Calculated properties

[HSE03] orthorhombic Zr3Co [No. 63], strained +2.25% in shear between [010] and [001]: computed band gap = 0.0 eV
[HSE06 hybrid DFT] RbLi2BiBr3Cl3 [P1], -1% biaxial strain in the (100) plane: computed band gap = 4.5 eV
[CAM-B3LYP] orthorhombic SnO2 [No. 61], under biaxial strain of +1% in the (001) plane (remark: doubtful: this method may have relaxed the cell to another structure than the given one): computed band gap = 5.4 eV [measured: unstrained SnO2 (P42/mnm): band gap = 3.5 eV (approximate)]
[HSE06 hybrid DFT] tetragonal Na2MgSiSe4 [No. 121]: computed band gap = 3.1 eV
[DFT-LDA] orthorhombic Sr2MgSe3 [No. 71], at the lattice parameters of Ca2MgSe3: computed band gap = 1.8 eV
[DFT-LDA] orthorhombic TaMo5 [No. 65], external pressure of 10 GPa: computed band gap = 0.0 eV
[DD-PBE0] alpha-quartz SiO2 [P3221], -1% biaxial strain in the (0001) plane: computed band gap = 10.4 eV [measured: unstrained SiO2 (quartz, P3121): band gap = 9.0 eV (approximate)]
[HSE06 hybrid DFT] hexagonal La2Ni3Ge [No. 187]: computed band gap = 0.0 eV
[HISS] tetragonal NiCu2Zn [No. 123]: computed band gap = 0.0 eV
[HSE06 hybrid DFT] orthorhombic K2MgH3F [No. 71], external pressure of 1.5 GPa: computed band gap = 4.8 eV
[HISS] tetragonal MgCdHg2Te4 [No. 111]: computed band gap = 1.4 eV
[B3LYP] CdIn2SiO6 [R3], on the lattice of ZnIn2SiO6: computed band gap = 3.9 eV
[HISS] tetragonal Ga3B4P7 [No. 119], (100)-plane biaxial strain: -3%, cell clamped out of plane: computed band gap = 0.9 eV
[PBEsol+DMFT] orthorhombic Ru3ZnAl4 [No. 47]: computed band gap = 0.0 eV
[M06] Ir4Sb4Se3S [R3]: computed band gap = 2.9 eV
[HSE12] tetragonal Rh3Zn [No. 123], at the lattice parameters of Cu3Zn: computed band gap = 0.0 eV
[AM05+U] Mo3WSe12 [P-1]: computed band gap = 0.0 eV
[HSE06 hybrid DFT] rhombohedral CuInAl3GaS8 [No. 160]: computed band gap = 1.9 eV
[HSE12] Ti6C [Cmmm], on the lattice of Ti6O: computed band gap = 0.0 eV
[HSE12s] orthorhombic HfGe [No. 63]: computed band gap = 0.0 eV [measured: HfGe (Pnma): band gap = 0 eV (metallic, no gap)]
[r2SCAN meta-GGA] hexagonal Ti2InO [No. 194]: computed band gap = 0.0 eV
[HSE06+D3(BJ)] monoclinic ordered Al0.25In0.75S2 [No. 8]: computed band gap = 1.9 eV
[TASK] monoclinic Ca4MgZnP2As2 [No. 8]: computed band gap = 2.0 eV
[HSE06 hybrid DFT] Ca3Sn2PbTe6 [C2/m]: computed band gap = 0.8 eV